Formula & Space group & System & Functional & Remark & Result & expt. \\
\hline
PON & Pnma & - & HSE06 & without LO-TO splitting & highest zone-center phonon frequency 1584 cm⁻¹ & - \\
NbLuO4 & I41/amd & - & r2SCAN & without LO-TO splitting & highest zone-center phonon frequency 917 cm⁻¹ & - \\
Hf3K2Se6 & C2/m & - & r2SCAN+rVV10 & - & volume 26.4 Å³ per atom & - \\
fluorite-type In2Pt & - & - & r2SCAN & - & density 10.73 g/cm³; states at Fermi level 0.36 per eV per atom & density 10.94 g/cm³ (damiaoite, given as specific gravity) \\
BiMnNa & P4/nmm & - & r2SCAN+rVV10 & - & density 6.18 g/cm³; energy above competing phases -79 meV/atom; cohesive energy 2.72 eV/atom & - \\
BiPtCa & F-43m & - & r2SCAN+rVV10 & - & density 9.73 g/cm³; energy above competing phases 46 meV/atom; cohesive energy 4.44 eV/atom; states at Fermi level 0.63 per eV per atom & - \\
CsClF2 & P4/mmm & - & r2SCAN+rVV10 & - & net magnetic moment 0.00 μB per atom & - \\
tetragonal AlNaH4 & - & - & HSE06 & - & computed least direct gap 5.97 eV; density 1.31 g/cm³; energy above competing phases -19 meV/atom & density 1.28 g/cm³ (tetragonal) \\
AlAg2Ti2 & I4/mmm & - & PBEsol & - & volume 16.1 Å³ per atom & - \\
Li3HS & Pm-3m & - & r2SCAN+rVV10 & - & net magnetic moment 0.00 μB per atom & - \\
BiSnKAs2 & R3m & - & r2SCAN+rVV10 & - & density 5.81 g/cm³; cohesive energy 2.95 eV/atom & - \\
YGeI & P-3m1 & - & r2SCAN+rVV10 & - & net magnetic moment 0.00 μB per atom & - \\
Cs2LiVO4 & Cmc21 & - & r2SCAN & - & volume 18.9 Å³ per atom & volume 19.02 Å³/atom (diffraction) \\
ZrCaF6 & C2/c & treated as non-magnetic & r2SCAN & - & density 4.03 g/cm³; cohesive energy 5.76 eV/atom & - \\
orthorhombic LaBO3 & - & - & r2SCAN & - & density 5.30 g/cm³; cohesive energy 7.07 eV/atom & LaBO3 (high-temperature monoclinic, P21/m): density 5.12 g/cm³ (X-ray density) \\
Zn2(CN2)Cl2 & C2/m & - & r2SCAN+D4 & - & field gradient Vzz at N -3.66 10²¹ V/m²; asymmetry η of the gradient at N 0.10; frequency of ¹⁴N's highest NQR line 1.401 MHz & - \\
Rb2(N3)Br & P4/mbm & - & r2SCAN+rVV10 & - & volume 23.2 Å³ per atom & - \\
CuLi4As2 & R3m & - & r2SCAN & - & net magnetic moment 0.00 μB per atom & - \\
SnZnBa & P63/mmc & - & PBEsol & - & resistivity at 300 K 68.2 μΩ cm & - \\
ZrURb2O6 & P4mm & - & r2SCAN & - & formation energy -3.07 eV per atom & - \\
Co2CaSi2 & I4/mmm & - & r2SCAN & - & highest vibration at Γ, without the longitudinal shift 403 cm⁻¹; lowest optical vibration 217 cm⁻¹; frequency of Ca in step with its own copies 202 cm⁻¹ & - \\
Pd2MgY & Fm-3m & - & PBEsol & - & volume 18.5 Å³ per atom & - \\
BeGe2F6 & C2 & - & HSE06 & - & computed least direct gap 5.88 eV & - \\
NbO2Br & Pnma & - & r2SCAN+rVV10 & - & formation energy -2.37 eV per atom & - \\